LDA gives a free-standing 2D crystal of GST-124 (space group R3m, no. 160) (1L nanosheet) (remark: doubtful) an electron affinity of 5.03 eV. PBEsol gives the (100) surface of C49 hafnium disilicide (t_film = 7.3 Å) a density of states within about 0.2 eV of the Fermi level of 0.654 states/eV per atom. LDA gives the (0001) surface of Au₂Cu (space group P3̄m1, no. 164) (t_film = 20.1 Å) a work function of 5.22 eV. PET-MAD-S 1.6 (machine-learned potential) gives HfTiSi₂ (space group Pmc2₁, no. 26) a volume of 16.0 Å³/atom. PBEsol gives neutral Nᵢ in niobium metal (space group Im3̄m, no. 229) (calculated in a cell of 32 atoms) a density of states within about 0.4 eV of the Fermi level of 1.168 states/eV per atom. MACE-MPA-0 (machine-learned potential) predicts that neutral Ge(Te) (site 3 of 5) in Ge₆SeTe₅ (space group Cm, no. 8) (vs. pure elements, 36 atoms/cell) has a formation energy of 1.15 eV. PET-MAD-S 1.6+D3(BJ) (machine-learned potential) predicts that the (11-20) surface of InGaP2 (space group P3m1) (4.0 Å film) has a surface energy of 0.70 J/m2. PBEsol predicts that dicesium trisulfide (space group Cmc2₁, no. 36) has a formation energy of -0.88 eV/atom. AM05 gives Pb substituting for Ag in AgCrSe2 (space group R3m) (under +1% of biaxial strain in the (0001) plane, 1 in 7) a net spin moment of the cell of 22 μB and a largest spin moment on one atom of 3.415 μB. PBEsol gives La3Ag2Au2Sn4 (space group Imm2) a mean distance from Au to its 5 nearest neighbours of 2.822 Å. r2SCAN+D3(BJ) predicts that P(Se) in Cd₃S₂Se (space group I4̄m2, no. 119) (1/5 substitution) has a net spin moment of the cell of 1 μB and a largest spin moment on one atom of 0.243 μB. PBEsol predicts that a slab cut parallel to the (0001) plane of elemental antimony (with a thickness of about 15 Å) has a lattice constant a of 4.311 Å, a mean distance to the nearest neighbour of 2.921 Å and a height between the outermost atoms of 12.69 Å. PBE gives the (010) surface of InAl₅ (space group C2/m, no. 12) (t_film = 4.5 Å) a work function of 4.32 eV. PBE gives GeSi₉ (space group Imm2, no. 44) a theoretical widest gap near the Fermi level of 0.796 eV and a theoretical gap between filled and empty levels of 0.796 eV. rSCAN predicts that neutral V(Ga) in Cu₂Ga₂SSe₃ (space group C2, no. 5) (vs. pure elements, 32 atoms/cell) (remark: doubtful: it includes the strain energy of another functional's geometry) has a formation energy of 2.95 eV. HSE06@PBE predicts that Zn₂SiGeN₄ (space group P2₁, no. 4) has a theoretical band gap of 3.60 eV. revPBE predicts that a free-standing 2D crystal of Hf₂TiSnS₈ (space group P2/m, no. 10) (1L nanosheet) has a theoretical band gap of 0.60 eV. PBEsol predicts that the (100) surface of B11 TiAg (space group P4/nmm, no. 129) (t_film = 5.7 Å) has a mean distance to the nearest neighbour of 2.722 Å, a distance between the film's outermost nuclei of 4.266 Å and a shortest distance between two atoms of 2.637 Å. HSE06 gives S(Se) in 2H-tungsten(IV) selenide (1/16 substitution) a theoretical widest gap near the Fermi level of 1.405 eV and a theoretical gap between filled and empty levels of 1.405 eV. Experiment gives undoped WSe2 (2H, P63/mmc) a band gap of 1.2 eV. vdW-DF predicts that tetragonal thallium monosulfide (space group I4/mcm, no. 140) has a volume of 30.2 Å³/atom. In the lab, TlS (I4/mcm) shows a volume of 25.76 Å³/atom (diffraction). PET-OMat-S (machine-learned potential) gives GeBiSbTe₄ (space group R3m, no. 160) (remark: doubtful: it includes the strain energy of another functional's geometry) a formation energy of -0.15 eV/atom. MACE-MPA-0 (machine-learned potential) predicts that the (100) surface of Ti₄CN (space group I4̄m2, no. 119) (t_film = 8.3 Å) has a surface energy of 2.06 J/m2. PBEsol gives TaMoCo3Ni3 (space group Amm2) a lattice constant a of 4.093 Å, a lattice constant b of 5.079 Å and a lattice constant c of 8.803 Å. Stillinger-Weber (force field) gives Hg2Zn3S5 (space group R3m) a shear modulus (Hill average) of 27.79 GPa, a Young's modulus (Hill average) of 75.27 GPa, a Poisson's ratio (Hill average) of 0.354, a longitudinal speed of sound in a polycrystal of 4.620 km/s, a transverse speed of sound in a polycrystal of 2.195 km/s and an elastic Debye temperature of 263.1 K.